rock-salt SSc (Fm-3m) by LAK (remark: without LO-TO splitting) => highest zone-center phonon frequency 317 cm-1
AsAuSr (P63/mmc), -3% biaxial strain in the (10-10) plane by PBE (remark: doubtful: the k-mesh, or the interpolation on it, may be too coarse; without LO-TO splitting) => highest zone-center phonon frequency 167 cm-1
CuO4Zn3 (Imm2) by SevenNet-0 (machine-learned potential) (remark: doubtful: it relaxed to a cell whose proportions differ from the given one's by over 8%; without LO-TO splitting) => highest zone-center phonon frequency 507 cm-1
GeO8Si2Zr (Imm2) by SevenNet-l3i5+D3(BJ) (machine-learned potential) (remark: without LO-TO splitting) => highest zone-center phonon frequency 902 cm-1
In6PSb5 (P-4m2) by PET-OMat-S (machine-learned potential) (remark: without LO-TO splitting) => highest zone-center phonon frequency 254 cm-1
MoP (P-6m2) by r²SCAN (remark: without LO-TO splitting) => highest zone-center phonon frequency 409 cm-1; vs observed: highest zone-centre phonon = 409 cm⁻¹ (single crystal, Raman at room temperature)
Pb4SSe3 (P4/mmm) by PET-OMAD-S (machine-learned potential) (remark: without LO-TO splitting) => highest zone-center phonon frequency 166 cm-1
CuInSe2 (P-4m2), -2% biaxial strain in the (001) plane by PBEsol+D3 (remark: without LO-TO splitting) => highest zone-center phonon frequency 228 cm-1; vs observed: unstrained CuInSe2 (I-42d): highest zone-centre phonon = 212 cm⁻¹ (unpolarised far-infrared reflectivity)
Ge2O8SiSn (P2/m) by PET-MAD-S 1.6 (machine-learned potential) (remark: without LO-TO splitting) => highest zone-center phonon frequency 872 cm-1
Be (P63/mmc), +1.6% biaxial strain in the (0001) plane, other dimensions held by AM05 (remark: doubtful; without LO-TO splitting) => highest zone-center phonon frequency 793 cm-1
NiSe2Zn (R-3m), -2.4% biaxial strain in the (0001) plane by PET-OMat-S (machine-learned potential) (remark: without LO-TO splitting) => highest zone-center phonon frequency 211 cm-1
GeSi2 (C2/m) by PET-MAD-S 1.6 (machine-learned potential) (remark: without LO-TO splitting) => highest zone-center phonon frequency 498 cm-1
Ni3SnBi (P-6m2) by LDA (remark: without LO-TO splitting) => highest zone-center phonon frequency 271 cm-1
B2 LaMg (Pm-3m), -0.5% biaxial strain in the (110) plane by PBE (remark: without LO-TO splitting) => highest zone-center phonon frequency 198 cm-1
RuCu (C2/m) by MACE-MPA-0 (machine-learned potential) (remark: without LO-TO splitting) => highest zone-center phonon frequency 196 cm-1
Ag3Cl4Cu (R-3m) by PBE (remark: without LO-TO splitting) => highest zone-center phonon frequency 193 cm-1